rhombohedral AlGa2InS6 (R3, No. 146)
functional: GGA-PBEsol
calculated E_g^dir: 1.224 eV

orthorhombic GeMgN2, +2% strain applied along the [010] axis
functional: GGA-PBE
calculated E_g^dir: 2.772 eV
observed: GeMgN2 (Pna21): band gap = 4.28 eV (film, optical transmittance)

trigonal COSnSr (P3m1, No. 156)
functional: HSE06@PBE
calculated E_g^dir: 1.374 eV

orthorhombic AlAs2In2Sb (Imm2, No. 44)
functional: r2SCAN+rVV10
calculated E_g^dir: 0.380 eV

monoclinic InN4ScY2 (Cm, No. 8), -2.25% [100] uniaxial strain, lateral dimensions fixed
functional: GGA-PBE
calculated E_g^dir: 1.416 eV

trigonal BeS2Zn (P3m1, No. 156), biaxial ε_∥ = -3%, (0001) plane
functional: HSE06@PBE
calculated E_g^dir: 4.090 eV

YNbO4 (P-4m2), on the lattice of ScNbO4
functional: GW (G₀W₀@PBEsol)
calculated E_g^dir: 3.431 eV
observed: unstrained YNbO4 (C2/c): band gap = 4.1 eV

monoclinic CdO8W2Zn (P2, No. 3), +3% strain applied along the [010] axis
functional: GGA-PBEsol
calculated E_g^dir: 2.938 eV

Zn4TeSe3 (P-43m)
functional: GGA-PBE
calculated E_g^dir: 0.945 eV

monoclinic MoSSe (C2/m, No. 12), biaxial ε_∥ = -2%, (100) plane
functional: r2SCAN+rVV10
calculated E_g^dir: 1.441 eV

LaOBiS2 (P4/nmm), -0.75% uniaxial strain along [110]
functional: HSE06@PBE
calculated E_g^dir: 1.255 eV
observed: unstrained LaOBiS2 (tetragonal layered, CeOBiS2 type, P4/nmm): band gap = 1.0 eV (powder, diffuse reflectance)

orthorhombic ZnSiN2 (Pna21), +1% biaxial strain in the (001) plane
functional: TPSS
calculated E_g^dir: 3.698 eV